Calculated properties

formula & space group & functional & cell volume per atom [Å3/atom] & lab value \\
\hline
Sc$_{4}$RuZn & P4/mmm & r²SCAN & 20.3 & - \\
LaNiCuP2 & I-4m2 & r²SCAN & 16.5 & - \\
La$_{2}$Cu$_{3}$Al$_{5}$ & Ibam & r²SCAN & 19.2 & - \\
K2Pd2US4 & C2/m & r²SCAN & 22.9 & - \\
LaMg$_{2}$ & P6$_{3}$/mmc & r²SCAN & 28.4 & LaMg2 (Fd-3m): volume 28.27 Å³/atom (diffraction) \\
Fr2TaF7 & C2/c & r²SCAN & 19.8 & - \\
Ti$_{5}$Ir$_{6}$Zn & Immm & r²SCAN & 14.6 & - \\
Mg$_{5}$Rh$_{4}$Cu & P4/mmm & r²SCAN & 14.8 & - \\
CaAu$_{7}$Ga$_{2}$Sn$_{2}$ & Cmmm & r²SCAN & 20.1 & - \\
TaWIr$_{2}$ & P4/mmm & r²SCAN & 15.3 & - \\
RbKCl$_{2}$ & R$\bar{3}$m & r2SCAN+rVV10 & 32.6 & - \\
C$_{9}$H$_{10}$N$_{2}$O$_{5}$ & P$\bar{1}$ & r2SCAN+rVV10 & 8.8 & - \\
NbMnPd14 & P4/mmm & r²SCAN & 15.0 & - \\
La$_{4}$MgCo & C2/c & r²SCAN & 30.9 & - \\
Hf$_{6}$InSn & P4/mmm & r²SCAN & 21.5 & - \\
Sr$_{2}$CaCl$_{6}$ & P4$_{2}$/mnm & r2SCAN+rVV10 & 31.2 & - \\
NiSi$_{4}$P$_{4}$ & P1 & r²SCAN & 16.9 & - \\
Bi3SbTe2 & C2/c & r2SCAN+rVV10 & 32.6 & - \\
Mg$_{3}$AuIn & C2/m & r²SCAN & 21.5 & - \\
ScW$_{2}$Fe$_{9}$ & R$\bar{3}$m & r²SCAN & 13.2 & - \\
Ba$_{2}$ZnGa & P2$_{1}$/m & r²SCAN & 34.4 & - \\
Y$_{6}$ZnIn$_{5}$ & Cmmm & r²SCAN & 25.8 & - \\
YSbO$_{4}$ & C2/c & r²SCAN & 12.4 & - \\
Pb$_{6}$SeS$_{5}$ & C2/m & r2SCAN+rVV10 & 26.7 & - \\